Computed values

DFT (PBEsol) predicts that HfZrGeTiO8 (I-4) has a cell volume per atom of 10.4 Å3/atom.
DFT (PBE) predicts that BaLa<sub>2</sub>Cu<sub>2</sub>O<sub>6</sub> (I4/mmm) has a cell volume per atom of 14.4 Å3/atom.
PET-MAD-S 1.6 (machine-learned potential) predicts that IrCu<sub>2</sub>Al<sub>3</sub> (Fmm2) (under 6 GPa pressure) has a cell volume per atom of 13.2 Å3/atom.
r2SCAN meta-GGA gives ZrTa<sub>7</sub>Si<sub>8</sub> (Pmmm) a cell volume per atom of 16.0 Å3/atom.
rev-vdW-DF2 gives GeBi<sub>2</sub>Sb<sub>2</sub>Te<sub>7</sub> (P-3m1) (under uniaxial strain of -3% in the [11-20] direction) a cell volume per atom of 32.1 Å3/atom.
PET-MAD-S 1.6 (machine-learned potential) gives GeSi<sub>2</sub>C<sub>2</sub> (R3m) ((0001) in-plane biaxial strain of -0.8%) a cell volume per atom of 12.3 Å3/atom.
SevenNet-0 (machine-learned potential) gives Nb<sub>2</sub>VRu<sub>3</sub>Si<sub>3</sub> (Amm2) a cell volume per atom of 14.7 Å3/atom.
rev-vdW-DF2 predicts that W<sub>4</sub>STe<sub>7</sub> (Pm) has a cell volume per atom of 24.6 Å3/atom.
DFT (PBEsol) predicts that GeSi<sub>3</sub>O<sub>8</sub> (Immm) ((010) in-plane biaxial strain of -1.5%) has a cell volume per atom of 8.0 Å3/atom.
DFT (PBE) predicts that WMoO<sub>6</sub> (Pmm2) ((001) in-plane biaxial strain of +2.4%) has a cell volume per atom of 14.8 Å3/atom.
PET-OMat-S (machine-learned potential) gives lead metaantimonate (P-31m) ((10-10) in-plane biaxial strain of +2.4%) a cell volume per atom of 15.8 Å3/atom. In experiments on unstrained PbSb2O6 (P-31m), the volume is 14.54 Å³/atom (diffraction).
PET-OMAD-S (machine-learned potential) gives Ga<sub>3</sub>AlN<sub>4</sub> (Cm) (under uniaxial strain of -1.2% in the [001] direction) a cell volume per atom of 11.1 Å3/atom.
DFT (PBEsol) predicts that Li<sub>4</sub>MgGeO<sub>4</sub> (C2/m) has a cell volume per atom of 9.3 Å3/atom.
r2SCAN meta-GGA gives D022 tantalum trialuminide (under uniaxial strain of -1% in the [110] direction) a cell volume per atom of 15.5 Å3/atom. As measured, unstrained TaAl3 (I4/mmm) has a volume of 15.75 Å³/atom (293 K, diffraction).
DFT (PBE) predicts that La<sub>2</sub>ScAlO<sub>6</sub> (R-3) (under uniaxial strain of -0.5% in the [1-100] direction) has a cell volume per atom of 12.3 Å3/atom.
PBE+U gives Mn<sub>2</sub>Mo<sub>2</sub>O<sub>7</sub> (Fdd2) a cell volume per atom of 14.1 Å3/atom.
DFT-LDA predicts that TiS2 (P-3m1) (+3% biaxial strain in the (0001) plane) has a cell volume per atom of 18.1 Å3/atom. Experiment gives unstrained TiS2 (P-3m1) a volume of 19.14 Å³/atom (diffraction).
DFT (PBE) gives BaNi<sub>2</sub>PAs (P4mm) (under uniaxial strain of -0.8% in the [110] direction) a cell volume per atom of 19.4 Å3/atom.
DFT-LDA gives antiperovskite Na<sub>3</sub>OCl ((111) in-plane biaxial strain of +2%) a cell volume per atom of 17.3 Å3/atom. In experiments on unstrained Na3OCl (Pm-3m), the volume is 18.18 Å³/atom (diffraction).
rigid-ion Morse (force field) gives clinoenstatite (MgSiO3) (P21/c) a cell volume per atom of 10.7 Å3/atom. Experiment gives it a volume of 10.61 Å³/atom (diffraction).
PET-OMat-S (machine-learned potential) predicts that copper(I) vanadate (I-42m) (under 2 GPa pressure) has a cell volume per atom of 11.8 Å3/atom.
DFT (PBEsol) predicts that MnFeCr<sub>4</sub>S<sub>8</sub> (F-43m) (remark: not the ground state) has a cell volume per atom of 17.3 Å3/atom.
DFT (PBEsol) gives TiVO4 (I-4m2) a cell volume per atom of 11.0 Å3/atom.
SevenNet-l3i5 (machine-learned potential) predicts that BaSrV<sub>2</sub>S<sub>6</sub> (P-6m2) has a cell volume per atom of 21.8 Å3/atom.
SevenNet-l3i5+D3(BJ) (machine-learned potential) gives orthorhombic sodium hydroxide (unrelaxed symmetry: Cmcm) a cell volume per atom of 10.5 Å3/atom. Measurements on NaOH (P21/m) find a volume of 10.98 Å³/atom (diffraction).
DFT (PBE) predicts that NaVO<sub>2</sub>S (P4/mmm) has a cell volume per atom of 13.6 Å3/atom.
MACE-MPA-0 (machine-learned potential) predicts that lithium orthozirconate (Cmcm) has a cell volume per atom of 11.2 Å3/atom.
MACE-MPA-0 (machine-learned potential) gives HfSiZr2O8 (I-42m) a cell volume per atom of 11.0 Å3/atom.
DFT (PBE) gives LaMn2Si2 (I4/mmm) (+1.5% uniaxial strain along [110]) a cell volume per atom of 17.2 Å3/atom. When unstrained LaMn2Si2 (I4/mmm) is measured, the volume is 17.96 Å³/atom (diffraction).
vdW-DF-C09 predicts that BaMnAsCl (Cm) ((001) in-plane biaxial strain of +1.2%) has a cell volume per atom of 28.0 Å3/atom.
PBE+D4 predicts that clinocervantite (antimony(III,V) oxide) has a cell volume per atom of 13.2 Å3/atom. Experimentally, it has a volume of 12.66 Å³/atom (diffraction).
DFT (PBE) predicts that W5GeSi9 (Fmm2) (-0.8% uniaxial strain along [010]) has a cell volume per atom of 13.8 Å3/atom.